1. orthorhombic Li3VS4 (No. 31): r2SCAN theoretical band gap 1.9 eV
2. Ag2MnCl4 (Cmmm): HSE06+D3 theoretical band gap 3.0 eV
3. orthorhombic TaOF3 (No. 44): HSE06 theoretical band gap 5.0 eV
4. rhombohedral KLuS2 (No. 166): HSE06 theoretical band gap 3.3 eV [experiment: optical gap = 4.03 eV (at room temperature, by photoluminescence excitation, on Eu-doped single-crystalline platelets)]
5. rhombohedral ThMgH6 (No. 166): HSE06 theoretical band gap 3.4 eV
6. orthorhombic TiNb2Ge2 (No. 65): r2SCAN theoretical band gap 0.0 eV
7. orthorhombic Nb5W (No. 65): B3LYP theoretical band gap 0.0 eV
8. tetragonal CsAuBrCl2 (No. 140): HSE06 theoretical band gap 0.0 eV
9. Sn3P4O12F6 (P-1): HSE06 theoretical band gap 3.3 eV
10. trigonal HgZn2F6 (No. 162): HSE06 theoretical band gap 4.1 eV
11. monoclinic BiSbO3 (No. 14): G0W0 with spin-orbit coupling theoretical band gap 3.4 eV
12. orthorhombic AcScO3 (No. 62): HSE06 theoretical band gap 5.8 eV
13. rhombohedral SrSnN2 (No. 166): G0W0 with spin-orbit coupling theoretical band gap 2.1 eV
14. cubic Ba2FeIO6 (No. 225): HSE06 theoretical band gap 1.7 eV
15. monoclinic TiGe2O6 (No. 5): HSE06 theoretical band gap 6.1 eV
16. CsTiF5 (P4/m): r2SCAN theoretical band gap 4.8 eV